formula	symmetry	case	functional	remark	highest phonon wavenumber at q = 0 (without LO–TO splitting) [cm-1]	measured
GaAl6As6Bi	R3m	-	MACE-MPA-0 (machine-learned potential)	without LO-TO splitting	360	-
Bh-ordered CoPt	-	-	EAM (force field)	without LO-TO splitting	269	-
Hf3As2S3	P-62m	-	PET-OMAD-S (machine-learned potential)	without LO-TO splitting	395	-
ordered Si0.5Ge0.5	Ama2, No. 40	-1.6% uniaxial strain along [100]	r2SCAN	without LO-TO splitting	487	Si0.5Ge0.5 (diamond-type random alloy, Fd-3m): highest zone-centre phonon = 490 cm⁻¹ (film, 300 K, Raman scattering)
YAlPAs	R3m, No. 160	-	LDA	without LO-TO splitting	358	-
NbIr3	Pm-3m, No. 221	-	PBEsol	without LO-TO splitting	174	-
Al5N3P2	R-3m, No. 166	-	PET-OMat-S (machine-learned potential)	without LO-TO splitting	601	-
ordered Hf0.8Ti0.2O2	C2/m, No. 12	-	MACE-MPA-0 (machine-learned potential)	without LO-TO splitting	654	-
ordered AlP0.75As0.25	Cm, No. 8	+3.6% biaxial strain in the (001) plane	PBE	without LO-TO splitting	400	-
1T-PtSe2	P-3m1	-4.5% biaxial strain in the (0001) plane	PBE+D3(BJ)	without LO-TO splitting	227	-
ordered HgSe0.5Te0.5	R3m, No. 160	-	optB88-vdW	without LO-TO splitting	150	-
RuPtPdNi	Pmmm, No. 47	-	PET-OMat-S (machine-learned potential)	without LO-TO splitting	216	-
wurtzite indium phosphide	-	-	LDA	without LO-TO splitting	335	InP (zincblende, F-43m): highest zone-centre phonon = 308.2 cm⁻¹ (4.2 K, quoted from earlier work)
Ru2PtNiAl4	Pm, No. 6	-	MACE-MPA-0 (machine-learned potential)	doubtful: it relaxed to a cell whose proportions differ from the given one's by over 8%; without LO-TO splitting	347	-
CdZn2S2Te	Imm2	-	PBE	without LO-TO splitting	279	-
L10 NiFe	P4/mmm, No. 123	-4.5% biaxial strain in the (001) plane, other dimensions held	PBEsol	without LO-TO splitting	345	-